Calculated properties

| Formula | Symmetry | System | Theory | Remark | Result | measured |
|---|---|---|---|---|---|---|
| NaAsS2 | P21/c | - | r2SCAN | - | volume 23.8 Å³ per atom | volume = 23.13 Å³/atom (diffraction) |
| monoclinic BiCdO₂Cl | #11 | - | rev-vdW-DF2 | - | lattice constant a 6.115 Å; lattice constant b 4.195 Å; lattice constant c 7.588 Å; cell angle β 100.42 degrees | a = 7.588, b = 4.14, c = 6.059 Å (293 K, powder X-ray diffraction, on the paper's own axes) |
| B2 cesium chloride | - | after r2SCAN+rVV10 structural relaxation | QSGW | - | theoretical band gap 9.45 eV | band gap = 8.0 eV |
| rock-salt HfC | Fm-3m | - | PBE+D3 | - | isotropic shear modulus 190 GPa; isotropic Young's modulus 453 GPa; isotropic Poisson's ratio 0.190; elastic constant C11 533 GPa; elastic constant C12 99.7 GPa; elastic constant C13 99.7 GPa | shear modulus = 179 GPa (rock salt), Young's modulus = 420 GPa (rocksalt, 298 K), Poisson's ratio = 0.17 (298 K, approximate value), C11 = 500 GPa, C12 = 114 GPa (B1 NaCl, 298 K) |
| chalcopyrite cadmium germanium phosphide | - | - | HSE06+D3 | - | formation energy -0.13 eV per atom | formation enthalpy = -97.2 kJ/mol, or -0.252 eV/atom |
| TbB4 | P4/mbm | - | PBEsol | - | isotropic shear modulus 150 GPa; isotropic Young's modulus 356 GPa; isotropic Poisson's ratio 0.185; elastic constant C11 461 GPa; elastic constant C12 83.8 GPa; elastic constant C13 38.4 GPa | - |
| K2Si4O9 | P63/m | - | PBE | - | lattice constant a 6.705 Å | a = 6.612, c = 9.51 Å (diffraction) |
| monoclinic Na₂In₂SiS₆ | #9 | - | vdW-DF-cx | - | lattice constant a 12.028 Å; lattice constant b 7.838 Å; lattice constant c 12.189 Å; cell angle β 108.36 degrees | - |
| CsDyZnTe3 | Cmcm | - | r2SCAN+D3 | - | volume 35.6 Å³ per atom | volume = 35.46 Å³/atom (153 K, diffraction) |
| wurtzite gallium(III) nitride | #186 | - | revPBE+D3 | without LO-TO splitting | highest zone-center phonon frequency 680 cm⁻¹ | highest zone-centre phonon = 692 cm⁻¹ (300 K, inelastic x-ray scattering) |
| Zr5Pb3 | P63/mcm | - | MACE-MPA-0 (a learned potential that was trained on PBE), at its own relaxed structure and not DFT's | - | volume 24.0 Å³ per atom | volume = 23.04 Å³/atom (diffraction) |
| Bi3(TeO6)(BO3) | P63 | - | r2SCANh | - | volume 14.0 Å³ per atom | volume = 13.97 Å³/atom (293 K, diffraction) |